{"compound": "hexagonal Au5Cu", "space_group": "P-62m", "method": "r2SCAN meta-GGA", "lattice constant a [Å]": 4.957, "lattice constant c [Å]": 4.709, "density [g/cm³]": 17.37, "mean distance to the nearest neighbour [Å]": 2.828, "shortest distance between two atoms [Å]": 2.796}
{"compound": "monoclinic Sn2Si3C2Ge3", "space_group": "C2", "system": "Sb incorporated on the Sn sublattice, 1 out of 6", "method": "r2SCAN meta-GGA", "lattice constant a [Å]": 11.34, "lattice constant b [Å]": 5.234, "lattice constant c [Å]": 8.285, "mean distance from the doped site to its nearest neighbour [Å]": 2.289, "change in volume per atom [%]": 0.058}
{"compound": "RbAgC2", "space_group": "P4/mmm", "system": "Cs substituting for Rb, 1 in 8", "method": "r2SCAN meta-GGA", "lattice constant a [Å]": 4.538, "lattice constant c [Å]": 5.292, "mean distance from the doped site to its 8 nearest neighbours [Å]": 3.358, "change in volume per atom [%]": 1.815}
{"compound": "orthorhombic Sr2Cu4ZnSi3", "space_group": "C222", "method": "r2SCAN meta-GGA", "lattice constant a [Å]": 5.937, "lattice constant b [Å]": 5.945, "lattice constant c [Å]": 9.896}
{"compound": "chalcopyrite CuGaS2", "space_group": "I-42d", "method": "HSE06 hybrid DFT", "lattice constant a [Å]": 5.365, "lattice constant c [Å]": 10.53, "expt.": "a = 5.36 Å (298 K)"}
{"compound": "9R-barium ruthenate", "system": "Ag incorporated on the Ru sublattice (site 2 of 2), 1 out of 6", "method": "r2SCAN meta-GGA", "lattice constant a [Å]": 5.765, "lattice constant c [Å]": 22.38, "mean distance from the doped site to its 6 nearest neighbours [Å]": 2.287, "change in volume per atom [%]": 4.310}
{"compound": "orthorhombic iron disilicide", "space_group": "Cmce", "system": "Bi incorporated on the Si sublattice (site 1 of 2), 1 out of 16", "method": "r2SCAN meta-GGA", "lattice constant a [Å]": 10.09, "lattice constant b [Å]": 7.795, "lattice constant c [Å]": 7.901, "mean distance from the doped site to its 9 nearest neighbours [Å]": 2.615, "change in volume per atom [%]": 5.910}
{"compound": "rhombohedral CsCeS2", "space_group": "R-3m", "system": "Se incorporated on the S sublattice, 1 out of 14", "method": "DFT (PBEsol)", "lattice constant a [Å]": 4.191, "lattice constant c [Å]": 23.88, "mean distance from the doped site to its 3 nearest neighbours [Å]": 2.942, "change in volume per atom [%]": 0.828}
{"compound": "tetragonal Ba2Au6SiGe", "space_group": "P4mm", "method": "r2SCAN meta-GGA", "remark": "doubtful: the k-mesh, or the interpolation on it, may be too coarse", "lattice constant a [Å]": 6.600, "lattice constant c [Å]": 5.323}
{"compound": "monoclinic PbBiO2Cl", "space_group": "P2_1/m", "system": "Ge incorporated on the Bi sublattice, 1 out of 8", "method": "HSE06 hybrid DFT", "lattice constant a [Å]": 5.631, "lattice constant b [Å]": 5.548, "lattice constant c [Å]": 6.914, "mean distance from the doped site to its 4 nearest neighbours [Å]": 1.912, "change in volume per atom [%]": -0.660}
{"compound": "Ti2AlN", "space_group": "P63/mmc", "system": "F substituting for N, 1 in 8", "method": "r2SCAN meta-GGA", "lattice constant a [Å]": 2.973, "lattice constant c [Å]": 13.73, "mean distance from the doped site to its 6 nearest neighbours [Å]": 2.222, "change in volume per atom [%]": 0.547}
{"compound": "tetragonal YSc4", "space_group": "I4/mmm", "method": "r2SCAN meta-GGA", "lattice constant a [Å]": 3.377, "lattice constant c [Å]": 23.32, "density [g/cm³]": 3.355, "mean distance to the nearest neighbour [Å]": 3.284, "shortest distance between two atoms [Å]": 3.261}
{"compound": "orthorhombic ordered Sc0.75Al0.25N", "space_group": "Pmmn", "system": "Ti incorporated on the Sc sublattice (site 1 of 3), 16.7% Ti doping", "method": "r2SCAN meta-GGA", "lattice constant a [Å]": 3.067, "lattice constant b [Å]": 4.418, "lattice constant c [Å]": 12.33, "mean distance from the doped site to its 6 nearest neighbours [Å]": 2.154, "change in volume per atom [%]": -2.636}
{"compound": "Ti4AlN3 MAX phase", "system": "P incorporated on the N sublattice (site 2 of 2), 16.7% P doping", "method": "r2SCAN meta-GGA", "lattice constant a [Å]": 3.035, "lattice constant c [Å]": 24.03, "mean distance from the doped site to its 6 nearest neighbours [Å]": 2.406, "change in volume per atom [%]": 6.491}
{"compound": "Mn", "space_group": "I-43m", "method": "DFT (PBEsol)", "remark": "doubtful", "lattice constant a [Å]": 8.486, "expt.": "a = 8.914 Å (α, cubic, 293 K)"}
{"compound": "tetragonal barium yttrium tantalate", "space_group": "I4/m", "system": "Hf incorporated on the Y sublattice, 1 out of 4", "method": "r2SCAN meta-GGA", "lattice constant a [Å]": 5.938, "lattice constant c [Å]": 8.429, "mean distance from the doped site to its 6 nearest neighbours [Å]": 2.119, "change in volume per atom [%]": -1.514}
{"compound": "ZrCu5", "space_group": "P6/mmm", "method": "r2SCAN meta-GGA", "lattice constant a [Å]": 4.824, "lattice constant c [Å]": 4.063}
{"compound": "VSn2S6", "space_group": "R-3", "method": "r2SCAN+D3(BJ)", "lattice constant a [Å]": 6.227, "lattice constant c [Å]": 17.16, "density [g/cm³]": 4.156, "mean distance to the nearest neighbour [Å]": 2.423, "mean spacing of the layers [Å]": 5.719}
{"compound": "monoclinic MgZn5S3Se3", "space_group": "Pm", "system": "As incorporated on the S sublattice (site 1 of 3), 1 out of 6", "method": "r2SCAN meta-GGA", "lattice constant a [Å]": 6.760, "lattice constant b [Å]": 3.963, "lattice constant c [Å]": 9.809, "mean distance from the doped site to its 4 nearest neighbours [Å]": 2.449, "change in volume per atom [%]": 1.224}
{"compound": "orthorhombic BaCaHf2O6", "space_group": "Imm2", "system": "N incorporated on the O sublattice (site 2 of 3), 1 out of 18", "method": "r2SCAN meta-GGA", "lattice constant a [Å]": 5.811, "lattice constant b [Å]": 8.206, "lattice constant c [Å]": 5.797, "mean distance from the doped site to its 2 nearest neighbours [Å]": 2.135, "change in volume per atom [%]": 0.574}
{"compound": "rhombohedral ordered ZnS0.5Te0.5", "space_group": "R3m", "system": "Sb incorporated on the S sublattice (site 1 of 2), 1 out of 8", "method": "r2SCAN meta-GGA", "lattice constant a [Å]": 4.083, "lattice constant c [Å]": 40.54, "mean distance from the doped site to its 4 nearest neighbours [Å]": 2.552, "change in volume per atom [%]": 1.849}
{"compound": "inverse Heusler Fe2CoGe", "method": "DFT (PBEsol)", "lattice constant a [Å]": 5.629, "expt.": "a = 5.76 Å (polycrystal, 295 K, X-ray diffraction)"}
{"compound": "Pt2Pd4GeSi2", "space_group": "P1", "system": "Ni substituting for Pt (3-fold site), 1 in 6", "method": "DFT (PBEsol)", "lattice constant a [Å]": 3.474, "lattice constant b [Å]": 6.478, "lattice constant c [Å]": 6.516, "mean distance from the doped site to its 3 nearest neighbours [Å]": 2.495, "change in volume per atom [%]": -1.095}
{"compound": "Y2Pd4InGe3", "space_group": "C222", "system": "La substituting for Y, 1 in 6", "method": "r2SCAN meta-GGA", "lattice constant a [Å]": 5.867, "lattice constant b [Å]": 5.922, "lattice constant c [Å]": 11.01, "mean distance from the doped site to its 16 nearest neighbours [Å]": 3.342, "change in volume per atom [%]": 1.138}